DFT results

Q: What does PBE give for Si at the Al position in ordered Ga0.5Al0.5As (space group Pmn21, No. 31) (1-in-8 replacement)?
A: The calculated widest gap near the Fermi level is 0.691 eV and the calculated gap between filled and empty levels is 0.000 eV.

Q: What does HSE06@PBE give for Tl5RbCl5Br (space group Pmmm)?
A: The calculated widest gap near the Fermi level is 3.310 eV and the calculated gap between filled and empty levels is 3.310 eV.

Task: estimate the PBE result for TiCdCu2S4 (space group I-42m, No. 121).
Answer: calculated widest gap near the Fermi level 0.748 eV and calculated gap between filled and empty levels 0.748 eV

Task: estimate the B3LYP result for Ag substituting for Si in GeSiO4 (space group Cmmm) (1 in 4).
Answer: calculated widest gap near the Fermi level 1.730 eV and calculated gap between filled and empty levels 0.000 eV

Task: estimate the PBE+D3(BJ) result for PtHfS2Se2 (space group Pm, No. 6).
Answer: calculated widest gap near the Fermi level 0.419 eV and calculated gap between filled and empty levels 0.419 eV

Experiment gives Li2O (Fm-3m) a band gap of 8.0 eV.
Task: estimate the PBE+D3 result for antifluorite Li2O.
Answer: calculated widest gap near the Fermi level 5.071 eV and calculated gap between filled and empty levels 5.071 eV

Task: estimate the PBE result for In at the Hf position (site 1 of 2) in VTiHf2O8 (space group Pm, No. 6) (1-in-4 replacement).
Answer: calculated widest gap near the Fermi level 2.344 eV and calculated gap between filled and empty levels 0.140 eV

Measurements on undoped CaI2 (P-3m1) find a band gap of 6.0 eV.
Task: estimate the r²SCAN result for the neutral H interstitial in CaI2 (space group Pnnm, No. 58) (24-atom simulation cell).
Answer: calculated widest gap near the Fermi level 1.779 eV and calculated gap between filled and empty levels 1.779 eV

Task: estimate the PBEsol result for a neutral missing O atom (site 3 of 4) in ordered Hf0.5Zr0.5O2 (space group Pmmn, No. 59) (48-atom simulation cell).
Answer: calculated widest gap near the Fermi level 2.576 eV and calculated gap between filled and empty levels 1.265 eV

Task: estimate the HSE03 result for HfGeO4 (space group I41/a).
Answer: calculated widest gap near the Fermi level 5.675 eV and calculated gap between filled and empty levels 5.675 eV

Q: What does PBEsol give for the neutral O self-interstitial in ordered Hf0.75Zr0.25O2 (space group I-42m, No. 121) (24-atom simulation cell)?
A: The calculated widest gap near the Fermi level is 4.117 eV and the calculated gap between filled and empty levels is 4.117 eV.

Q: What does PBEsol give for Zn substituting for Ga (site 4 of 4) in Ga4Al2PAs5 (space group P3m1) (1 in 12)?
A: The calculated widest gap near the Fermi level is 0.634 eV and the calculated gap between filled and empty levels is 0.000 eV.